Calculated properties

- Ti3Pb [Cmcm, No. 63]: r2SCAN meta-GGA atomic volume 18.4 A^3/atom
- alpha-YSF [P4/nmm, No. 129]: DFT (PBEsol) atomic volume 15.8 A^3/atom [experiment: YSF (P63/mmc): volume 19.75 Å³/atom (diffraction)]
- YMo4Cu3O12 [Im-3]: r2SCAN meta-GGA atomic volume 10.7 A^3/atom
- Fe8InGaAl6 [Fmmm, No. 69]: DFT (PBEsol) atomic volume 12.0 A^3/atom
- RhPt2Ni5 [I4/mmm, No. 139]: r2SCAN+rVV10 atomic volume 12.2 A^3/atom
- Sr3Cu2AgZn3 [P-62c, No. 190]: r2SCAN+D3(BJ) atomic volume 22.5 A^3/atom
- TaIr [Pmma]: PET-OMAD-S (machine-learned potential) atomic volume 15.6 A^3/atom [experiment: volume 15.47 Å³/atom (diffraction)]
- Zr3Sn [Pmmn, No. 59]: BEEF-vdW atomic volume 22.6 A^3/atom [experiment: Zr3Sn (Pm-3n): volume 22.31 Å³/atom (diffraction)]
- AuGeP2 [I-42d, No. 122]: r2SCAN meta-GGA atomic volume 20.7 A^3/atom
- Ag2In2STeSe2 [C2]: PET-OMat-S (machine-learned potential) atomic volume 29.4 A^3/atom
- Be2Hf [P6/mmm, No. 191]: DFT (PBEsol) atomic volume 12.8 A^3/atom
- ScInSe3 [Cmc21, No. 36]: r2SCAN+D3(BJ) atomic volume 25.5 A^3/atom